Computed values

Compound; Symmetry; Case; Theory; Remark; Highest zone-center phonon frequency [cm-1]; experiment
orthorhombic barium orthogermanate; Fddd, No. 70; -; r2SCAN; without LO-TO splitting; 729; -
tetragonal Cu1 La4 Zn1; P4/mmm, No. 123; -; PBEsol; without LO-TO splitting; 130; -
TiGeO4; Pmc21; -; PBEsol; without LO-TO splitting; 903; -
monoclinic ordered Sn0.25Ge0.25Si0.5O2; C2/m, No. 12; -; PBEsol; without LO-TO splitting; 846; -
trigonal Sc4 Se7 Sn1; P-3m1, No. 164; -; vdW-DF2; without LO-TO splitting; 258; -
CaNi2InZn2; P-3m1; -; LDA; without LO-TO splitting; 222; -
tetragonal potassium niobate; -; -; PBEsol; without LO-TO splitting; 584; KNbO3 (orthorhombic perovskite, Amm2): highest zone-centre phonon 600 cm⁻¹ (ceramic, 300 K, Raman)
monoclinic Ba1 Ca1 Ni1; P21/m, No. 11; -2% uniaxial strain along [100]; SevenNet-0 (machine-learned potential); "doubtful: it relaxed to a cell whose proportions differ from the given one's by over 8%; without LO-TO splitting"; 181; -
tetragonal Ag1 Al3 Zr4; I4/mmm, No. 139; -; PBEsol; without LO-TO splitting; 318; -
hexagonal S1 Se1 Tl1 Y1; P-6m2, No. 187; -3.6% uniaxial strain along [0001], other dimensions held; r2SCAN; without LO-TO splitting; 289; -
trigonal Mg2 P2 Sr1; P-3m1, No. 164; -; PBEsol; without LO-TO splitting; 312; -
monoclinic Co2 Ni1 P6 Si3; C2, No. 5; +2.4% biaxial strain in the (010) plane, other dimensions held; SevenNet-0 (machine-learned potential); "doubtful: it relaxed to a cell whose proportions differ from the given one's by over 8%; without LO-TO splitting"; 425; -
orthorhombic As1 P1 Rh3; I212121, No. 24; +1.6% biaxial strain in the (100) plane; PBEsol; without LO-TO splitting; 396; -
trigonal Hf1 Ni2 P2; P-3m1, No. 164; -; MACE-MPA-0 (machine-learned potential); without LO-TO splitting; 331; -
tetragonal Si1 Ta1 Zn2; P4/mmm, No. 123; -; HSE06; without LO-TO splitting; 288; -
tetragonal ordered Cd0.25Hg0.75Te; I-42m, No. 121; at 2 GPa; Stillinger-Weber (force field); without LO-TO splitting; 195; -
monoclinic As1 O8 Sb1 V2; P2, No. 3; -; PET-MAD-S 1.6 (machine-learned potential); without LO-TO splitting; 912; -
cubic Cr2 V1; Fd-3m, No. 227; -; MACE-MPA-0 (machine-learned potential); without LO-TO splitting; 311; -
trigonal S2 Se4 Zr3; P-3m1, No. 164; +1% biaxial strain in the (0001) plane; rVV10+SOC; without LO-TO splitting; 298; -
trigonal Hg3 Mg3 S4 Se2; P3m1, No. 156; on the lattice of Cd3Hg3S4Se2; PET-OMAD-S+D3(BJ) (machine-learned potential); without LO-TO splitting; 354; -
Rb2BaThSe4; P2/m; -; r2SCAN; without LO-TO splitting; 166; -
orthorhombic Cu1 Mg1 O2; Cmme, No. 67; -3% uniaxial strain along [010]; HSE06; without LO-TO splitting; 630; -
tetragonal Ca1 Pt2 Sn1 V1; I-4m2, No. 119; -; PBEsol; without LO-TO splitting; 230; -
tetragonal ordered Sn0.25Ge0.5Si0.25S2; P-4, No. 81; -; MACE-MPA-0 (machine-learned potential); without LO-TO splitting; 465; -
tetragonal Al2 As2 In1 N1; I-4m2, No. 119; +3% biaxial strain in the (001) plane; r2SCAN; without LO-TO splitting; 436; -
trigonal Be1 Cd3 S1 Te3; P3m1, No. 156; -; MACE-MPA-0 (machine-learned potential); without LO-TO splitting; 430; -
cubic Ni2 Sb1 Zn1; Fm-3m, No. 225; -; r2SCAN; without LO-TO splitting; 178; -
orthorhombic As1 Cd1 P1 Si1; I212121, No. 24; on the lattice of ZnSiAsP; PBEsol; without LO-TO splitting; 533; -
monoclinic Bi1 In2 Sb1 Se4; P2/m, No. 10; -; PBEsol; without LO-TO splitting; 136; -
monoclinic Cd1 Cu2 Ge1 Se3 Te1; Cm, No. 8; -; r2SCAN; without LO-TO splitting; 254; -
OsC4O4; Ibam; -; rVV10; without LO-TO splitting; 2095; -
rhombohedral Cd3 Pb1 Se4; R3m, No. 160; -; SevenNet-0 (machine-learned potential); without LO-TO splitting; 176; -